First-principles data

Formula	Space group	Case	experiment	Functional	Mean atomic volume [A^3/atom]
MoZr$_{2}$	Fmmm, orthorhombic	-	-	DFT (PBEsol)	19.4
Zr$_{4}$C$_{3}$P	Pm$\bar{3}$m, cubic	-	-	LAK	14.8
Al$_{3}$Ga$_{4}$Sb$_{4}$As$_{3}$	R3m, rhombohedral	-	-	DFT (PBEsol)	26.1
ordered LaIn$_{0.5}$Ga$_{0.5}$	P4/mmm, tetragonal	-	-	PET-MAD-S 1.6 (machine-learned potential)	28.6
B$_{2}$AsN	P$\bar{4}$m2, tetragonal	under biaxial strain of +1.5% in the (001) plane	-	SG4	9.6
Zn$_{3}$AuLa$_{2}$	Pmm2, orthorhombic	-	-	HSE06 hybrid DFT	23.5
YLaGeSe	R3m, rhombohedral	-	-	r2SCAN meta-GGA	27.6
Hf4SnPN2	P-6m2	-	-	vdW-DF3-opt1	15.4
ZrIBr$_{2}$	Ama2, orthorhombic	-	-	rVV10	33.2
Cd$_{6}$S$_{5}$Se	C2/m, monoclinic	-	-	PET-OMAD-S (machine-learned potential)	20.2
Na$_{2}$KP	Pmmn, orthorhombic	-	-	DFT (PBEsol)	27.5
ordered Cd$_{0.6}$Hg$_{0.4}$Se	I$\bar{4}$m2, tetragonal	-	-	HSE12	29.0
CoIrRuNb	Pmmm, orthorhombic	-	-	HSEsol	13.3
GaIn$_{3}$N$_{2}$SbAs	Cm, monoclinic	-	-	BEEF-vdW	22.3
TiNb$_{2}$SiC$_{4}$	P3m1, trigonal	+2.4% [11$\bar{2}$0] uniaxial strain	-	MS1	13.0
ScYP$_{2}$	P4/mmm, tetragonal	-	-	r2SCAN meta-GGA	21.0
ZnRuSrH$_{6}$	R3m, rhombohedral	-	-	PBE0	10.8
AlInB$_{2}$Sb$_{4}$	Pmm2, orthorhombic	-	-	r2SCAN+SOC	24.7
AlPtTa	F$\bar{4}$3m, cubic	-	-	DFT (PBEsol)	18.1
Al$_{3}$Pd$_{2}$Y	P6/mmm, hexagonal	-	-	r2SCAN+SOC	17.4
InKS$_{2}$	R$\bar{3}$m, rhombohedral	-	InKS2 (C2/c): volume = 27.91 Å³/atom (diffraction)	DFT (PBEsol)	23.5
TiCrCN	R3m, rhombohedral	P = 7.5 GPa	-	r2SCAN+rVV10	9.1
Ba$_{2}$Ga$_{3}$Si$_{3}$In$_{2}$	C2, monoclinic	-	-	PET-OMat-S (machine-learned potential)	24.7
Cd2Hg3STe4	Cm	-1.6% uniaxial strain along [010]	-	Stillinger-Weber (force field)	31.6
monoclinic WO$_{3}$	P2$_{1}$/c, monoclinic	+3% [010] uniaxial strain	unstrained WO3 (P21/c): volume = 13.22 Å³/atom (diffraction)	HSE06 hybrid DFT	13.9
VMgO$_{3}$	Cmcm, orthorhombic	-	VMgO3 (Cmmm): volume = 13.88 Å³/atom (diffraction)	DFT-LDA	13.6
InSe	C2/m, monoclinic	under biaxial strain of +0.75% in the (100) plane	-	HSE06+D3	28.6
Pd$_{3}$NiIr$_{4}$Si$_{4}$	I$\bar{4}$2m, tetragonal	-	-	PET-OMat-S (machine-learned potential)	14.1
GaRh$_{2}$Zn	Fm$\bar{3}$m, cubic	-	-	AM05	13.2
RaSnF6	R-3	at 12 GPa	-	DFT (PBEsol)	12.8
MnP-type WP	Pnma	-1% biaxial strain in the (010) plane	unstrained WP (Pnma): volume = 14.39 Å³/atom (diffraction)	r2SCAN-L	14.6
InYP$_{2}$O$_{8}$	I$\bar{4}$m2, tetragonal	-	-	PET-OMAD-S (machine-learned potential)	11.5